First-principles data

PdO2 in P6_3mc (+1% biaxial strain in the (0001) plane) was studied in rMGGAC, where its computed lowest direct band-gap energy E_dir equals 1.881 eV.
Within HSE06, PtS2 in Fd-3m is found to have a computed lowest direct band-gap energy E_dir of 2.216 eV.
CuAlS2 in P6_3/mmc (+2.4% uniaxial strain along [11-20], other dimensions held) was studied in r2SCANh, where its computed lowest direct band-gap energy E_dir equals 2.644 eV. Experimentally, unstrained CuAlS2 (chalcopyrite, I-42d) has a band gap of 3.5 eV (298 K).
CdHgZn2Se4 in R3m was studied in HISS, where its computed lowest direct band-gap energy E_dir equals 1.355 eV.
Within DD-r2SCANH, Zn4SSeTe2 in P3m1 is found to have a computed lowest direct band-gap energy E_dir of 1.749 eV.
Within DD-PBE0, RbLiTeO4 in I-4 is found to have a computed lowest direct band-gap energy E_dir of 7.290 eV.
Within HSE06, CuSnAsSe in R3m (on the lattice of CuGeAsSe) (remark: doubtful) is found to have a computed lowest direct band-gap energy E_dir of 0.446 eV.
Ga3Al2BAs6 in P3m1 (-0.8% biaxial strain in the (0001) plane) was studied in CAM-B3LYP, where its computed lowest direct band-gap energy E_dir equals 3.416 eV, its strain energy per atom equals 1.653 meV per atom and its average in-plane normal stress (+ tensile, − compressive) equals -1.577 GPa.
Within rVV10, Sn2Bi2STe4 in R3m is found to have a computed lowest direct band-gap energy E_dir of 0.397 eV.
Within PBEsol, wurtzite ZnTe (+2.4% shear strain between [11-20] and [0001]) is found to have a computed lowest direct band-gap energy E_dir of 1.262 eV. Measurements on ZnTe (P63mc) find a band gap of 2.3 eV (nanostructure, micro-photoluminescence of single nanowires at room temperature).
As3PSe6 in Pm was studied in HSE12s, where its computed lowest direct band-gap energy E_dir equals 0.547 eV.
Within SCAN, Li2SrSiO4 in I-42m is found to have a computed lowest direct band-gap energy E_dir of 6.298 eV.
MgPb3SnS5 in R3m (-3.6% uniaxial strain along [0001], other dimensions held) was studied in TASK, where its computed lowest direct band-gap energy E_dir equals 1.066 eV.
Within PBEsol+D3(BJ), NaBaSF in P4/nmm is found to have a computed lowest direct band-gap energy E_dir of 3.457 eV.
Within HSE03, AgSnGaF6 in P312 (-3% biaxial strain in the (11-20) plane) is found to have a computed lowest direct band-gap energy E_dir of 4.128 eV.
1T-HfSe2 was studied in rev-vdW-DF2, where its computed lowest direct band-gap energy E_dir equals 1.465 eV. When it is measured, the smallest direct gap is 2.02 eV (1T, reflectivity).
Within LDA, MgLaNO in P4/mmm (remark: doubtful: the gap is so narrow that the bands may be crossed or inverted) is found to have a computed lowest direct band-gap energy E_dir of 0.634 eV.
Within r2SCAN, BaMgOS in P63mc is found to have a computed lowest direct band-gap energy E_dir of 4.218 eV.
Within r2SCAN, PdSeO3 in P21/m (-2.4% biaxial strain in the (001) plane) is found to have a computed lowest direct band-gap energy E_dir of 1.488 eV.
Within DD-r2SCANH, BeZnO2 in I-42d is found to have a computed lowest direct band-gap energy E_dir of 5.780 eV.
YAlPAs in R3m was studied in r2SCAN, where its computed lowest direct band-gap energy E_dir equals 1.821 eV.
Within HSE12, LiInAs in P-3m1 is found to have a computed lowest direct band-gap energy E_dir of 0.696 eV.
Within HSE06, Cs2KAc3Te6 in C2/m is found to have a computed lowest direct band-gap energy E_dir of 2.811 eV.
ZrAuGa in F-43m was studied in MS2, where its computed lowest direct band-gap energy E_dir equals 0.677 eV.
cinnabar-type CdTe was studied in r2SCAN, where its computed lowest direct band-gap energy E_dir equals 0.725 eV. When CdTe (zincblende, F-43m) is measured, the band gap is 1.49 eV (298 K, direct).
Ga5Sb2As3 in I-4m2 was studied in B1WC, where its computed lowest direct band-gap energy E_dir equals 0.744 eV. Experimentally, GaAs0.6Sb0.4 (alloy, F-43m) has a band gap of 0.95 eV (298 K, E0 transition; flash-evaporated films and bulk samples, optical measurement).
Cs2NaAlBr6 in Fm-3m was studied in DD-r2SCANH, where its computed lowest direct band-gap energy E_dir equals 5.440 eV.
Within AM05, Li2Ca2BrCl5 in P1 is found to have a computed lowest direct band-gap energy E_dir of 5.582 eV.
W4SeTe7 in Cm (-1.6% uniaxial strain along [001]) was studied in DD-RSH-CAM, where its computed lowest direct band-gap energy E_dir equals 1.288 eV.
galena (PbS) (+1% uniaxial strain along [110]) was studied in r2SCAN, where its computed lowest direct band-gap energy E_dir equals 0.691 eV. Experimentally, unstrained PbS (rocksalt, Fm-3m) has a smallest direct gap of 0.41 eV (300 K, direct).
Within HSE06+D3, BBr3 in P6_3/m (at 3 GPa) is found to have a computed lowest direct band-gap energy E_dir of 4.849 eV.
Ge3Si11 in R3m (+2.4% uniaxial strain along [1-100], other dimensions held) was studied in optPBE-vdW, where its computed lowest direct band-gap energy E_dir equals 1.007 eV.